Computed values

When potassium fluoride [#225] is calculated with LDA, the Hill shear modulus is 21.20 GPa, the Young's modulus E in the Hill approximation is 54.77 GPa, the elastic stiffness constant C11 is 96.85 GPa, the elastic stiffness constant C12 is 17.30 GPa, the elastic stiffness constant C44 is 13.53 GPa and the Poisson's ratio (Voigt–Reuss–Hill average) is 0.292. Measurements on it find a shear modulus of 16.4 GPa (single crystal, Voigt-Reuss-Hill average of single-crystal constants), a Young's modulus of 41 GPa, a C11 of 64.9 GPa (cubic, single crystal, 295 K), a C12 of 14.6 GPa (single crystal, 300 K), a C44 of 12.5 GPa (cubic, single crystal, 298 K) and a Poisson's ratio of 0.275 (NaCl structure, polycrystal, 298 K, Voigt-Reuss-Hill average of single-crystal constants, from single-crystal elastic constants).
When the iridium nickel silicide IrNiSi [#216] is calculated with GGA-PBE, the lowest zone-centre optic mode frequency (negative when imaginary) is 182.7 cm⁻¹.
When Sc4AlN5 [Immm] (+0.8% biaxial strain in the (010) plane) is calculated with GGA-PBEsol, the unit-cell parameter a is 3.124 angstrom, the length of lattice vector b is 4.412 angstrom, the c-axis length is 15.60 angstrom, the ρ is 4.275 g/cm^3, the average nearest-neighbour interatomic distance is 2.176 angstrom and the shortest N nearest-neighbour distance is 2.132 angstrom.
When intermetallic Ru3Co [#25] is calculated with rSCAN (remark: doubtful: it includes the strain energy of another functional's geometry), the heat of formation is 0.13 eV per atom.